DFT results

Within EAM (force field), W3Ni in Fm-3m (remark: without LO-TO splitting) is found to have a top zone-centre optical mode of 208 cm-1. Within r²SCAN, Ta2O5 in Cm (+4.5% shear strain between [100] and [010]) (remark: doubtful: the result may have an error that comes from the set-up or the analysis) is found to have a longest O bond length in the first coordination shell of 2.536 Å. Within r²SCAN, V5HfCN5 in P3m1 (-2.4% (0001) biaxial strain) is found to have a perpendicular strain ε⊥ along the (0001) normal of 1.594 %. CSi2 in P3m1 was studied in GGA-PBE, where its D_calc equals 2.909 g/cc, its mean nearest-neighbour distance equals 1.974 Å, its lattice constant a equals 3.228 Å, its cell length c equals 8.628 Å and its ⟨d⟩ from the C site to its 4 NNs equals 1.943 Å. Within GGA-PBE, ordered Sn0.25Ge0.25Si0.5O2 in C2 (-1.2% (100) biaxial strain) is found to have a calculated band-gap energy of 3.30 eV. AgPtTa3W3 in Pmmm was studied in LDA, where its volume per atom equals 16.0 A^3/atom. Within LDA, wurtzite ZnS in P63mc is found to have a calculated Eg^dir of 2.212 eV. In the lab, it shows a band gap of 3.91 eV (2H, 2 K, gap at Gamma). La2O2Se in P-3m1 was studied in PET-OMat-S+D3(BJ) (machine-learned potential), where its volume per atom equals 20.4 A^3/atom. When it is measured, the volume is 20.44 Å³/atom (diffraction). Ge3P4 in I-43d was studied in GGA-PBEsol, where its calculated band-gap energy equals 0.00 eV. Within GGA-PBEsol, NiPtCo2 in Pmmm is found to have a magnetic moment per atom of 1.12 μ_B/atom. Sc2YN3 in P-3m1 was studied in PET-MAD-S 1.6+D3(BJ) (machine-learned potential) (remark: without LO-TO splitting), where its top zone-centre optical mode equals 645 cm-1. Fe14CoNi in Cmmm (-0.5% biaxial strain in the (001) plane) was studied in GGA-PBE, where its calculated band-gap energy equals 0.00 eV. VAsO5 in P-1 (+3% biaxial strain in the (001) plane, other dimensions held) was studied in r²SCANh, where its calculated band-gap energy equals 2.28 eV. Within MACE-MPA-0 (machine-learned potential), PbSc2CuO6 in P-6m2 is found to have a wavenumber of the lowest-lying optical phonon at the Brillouin zone centre (negative if imaginary) of -92.31 cm-1. Within LDA, AlGaNP in P3m1 is found to have a bulk modulus B of 122 GPa. Within PBE+D3, K2NiF4-type strontium orthostannate in I4/mmm (+2% (100) biaxial strain) is found to have a mh* (harmonic average over directions) of 1.394 m₀. Al3P2As in P3m1 was studied in GGA-PBEsol, where its wavenumber of the lowest-lying optical phonon at the Brillouin zone centre (negative if imaginary) equals 74.80 cm-1, its mean electronic dielectric constant ε∞ equals 8.709, its static refractive index n(0) averaged over directions equals 2.951 and its double refraction (ne − no) equals -0.003. GeSi3O8 in C2/m was studied in HSE, where its calculated band-gap energy equals 6.28 eV. In3Cu2 in C2/m was studied in LDA (remark: doubtful: it includes the strain energy of another functional's geometry), where its E_f equals 0.20 eV per atom. Within GGA-PBEsol, VTaS5 in C2/m is found to have a D_calc of 3.021 g/cc, a mean nearest-neighbour distance of 2.239 Å, a lattice constant a of 12.65 Å, a length of lattice vector b of 6.212 Å, a cell length c of 12.60 Å and an angle β between the conventional lattice vectors a and c of 119.5 °. Within GLLB-SC, KAlSiO4 in P31c (-3% biaxial strain in the (0001) plane, other dimensions held) is found to have a mh* (harmonic average over directions) of 2.180 m₀. ordered Mg2Hf0.5Ti0.5O4 in P222_1 (+0.8% (001) biaxial strain) was studied in SevenNet-0 (machine-learned potential), where its volume per atom equals 11.6 A^3/atom. Within MACE-MPA-0 (machine-learned potential), CdPbS2 in I4/mcm is found to have a volume per atom of 23.1 A^3/atom. Within r²SCAN, FeLa4NaO8 in Cmmm is found to have a magnetic moment per atom of 0.00 μ_B/atom. Within GW (G0W0 from PBE), HfSiC2 in P6_3mc is found to have a calculated Eg^dir of 1.460 eV. AlCuRu in I4mm was studied in PET-OMAD-S (machine-learned potential) (remark: without LO-TO splitting), where its top zone-centre optical mode equals 310 cm-1. Within MACE-MPA-0 (machine-learned potential), ordered Hf0.5Ti0.5GeSi in F222 (remark: without LO-TO splitting) is found to have a top zone-centre optical mode of 307 cm-1. iridium triantimonide in Im-3 (uniaxially strained by -0.8% along [111]) was studied in HSE, where its calculated Eg^dir equals 0.702 eV. Within WC, fluorite-type lutetium dihydride (+1% (111) biaxial strain, out-of-plane dimension fixed) is found to have a near-Fermi-level density of states (DOS, window half-width ≈ 0.2 eV) of 0.196 states/eV per atom and an avg. Fermi velocity vF of 7.109 10⁵ m/s. ordered Sn0.5Ge0.1Si0.4 in Imm2 was studied in PET-OMat-S (machine-learned potential), where its bulk modulus B equals 50 GPa. AlCu3Ni2 in Pm was studied in rSCAN, where its magnetic moment per atom equals 0.14 μ_B/atom. ordered Mg0.5Cd0.5CoO2 in Pm was studied in GGA-PBEsol, where its E_f equals -1.20 eV per atom.